First-principles data

Ru5Ni (space group P-6m2, no. 187) (lattice parameters set to Ru5Pt values) was studied in DFT-PBE, where its near-Fermi-level density of states (DOS, window half-width ≈ 0.2 eV) equals 1.045 states/eV per atom.
Within DFT-PBEsol, Sr2HfRuO6 (space group P4/mmm, no. 123) (remark: not the ground state) is found to have a cell volume per atom of 12.9 Å^3/atom.
Within DFT-PBE, Cr3PtN (space group Pm-3m) (no spin) is found to have a unit-cell edge length a of 3.835 Å, a density of 10.74 g/cm3 and a mean nearest-neighbor separation of 2.077 Å. When Cr3PtN (Pm-3m) is measured, a = 3.879 Å (experimental column of Table 9.1).
Within PET-OMat-S+D3(BJ) (machine-learned potential), LiNbO3 (space group C2/m) is found to have a lowest zone-center optical phonon frequency (negative if imaginary) of -28.15 1/cm.
Within DFT-PBE, GaAlAsSb (space group Pmm2, no. 25) is found to have a formation enthalpy of -0.28 eV atom⁻¹.
VW2CN2 (space group Amm2, no. 38) was studied in DFT-r2SCAN, where its near-Fermi-level density of states (DOS, window half-width ≈ 0.2 eV) equals 0.339 states/eV per atom.
Within revTPSS, CrFePtNi (space group Pmm2, no. 25) (remark: doubtful: it includes the strain energy of another functional's geometry) is found to have a formation enthalpy of -0.09 eV atom⁻¹.
SiGe (space group P3m1) (+1.5% biaxial strain in the (0001) plane, other dimensions held) was studied in r2SCAN0, where its calculated lowest direct bandgap equals 2.220 eV.
Ru2MoCN2 (space group P3m1, no. 156) was studied in LAK (remark: doubtful: it includes the strain energy of another functional's geometry), where its formation enthalpy equals 0.33 eV atom⁻¹.
Within PET-OMAD-S+D3(BJ) (machine-learned potential), InSc3O6 (space group R3, no. 146) (ε_biax = +1% in the (0001) plane) is found to have a cell volume per atom of 11.7 Å^3/atom.
W (space group Im-3m) (+0.75% biaxial strain in the (110) plane) was studied in EAM (force field), where its cell volume per atom equals 15.6 Å^3/atom. As measured, unstrained W (Im-3m) has a volume of 15.85 Å³/atom (diffraction).
Within DFT-PBE, MoNi2Al (space group Fm-3m, no. 225) (remark: doubtful: it includes the strain energy of another functional's geometry) is found to have a formation enthalpy of -0.17 eV atom⁻¹.
Cd4Mn2Se3Te3 (space group Pm, no. 6) (ε_biax = -1.2% in the (001) plane) was studied in DFT-PBE, where its cell volume per atom equals 31.1 Å^3/atom.
Within DFT (LDA), SrMg (space group Pm-3m) (at 1 GPa) is found to have a near-Fermi-level density of states (DOS, window half-width ≈ 0.2 eV) of 0.733 states/eV per atom and an average vF of 4.967 10⁵ m/s.
TiNbN2 (space group I41/amd, no. 141) was studied in DFT-PBE (remark: doubtful: it includes the strain energy of another functional's geometry), where its E − E(C2/m) equals 2.48 meV atom⁻¹.
HfWN (space group Cm, no. 8) (under +3.38% shear between [100] and [001]) was studied in DFT-PBE, where its near-Fermi-level density of states (DOS, window half-width ≈ 0.2 eV) equals 0.341 states/eV per atom, its ΔE vs. the undeformed cell equals 7.642 meV atom⁻¹ and its shear stress τ equals 5.309 GPa.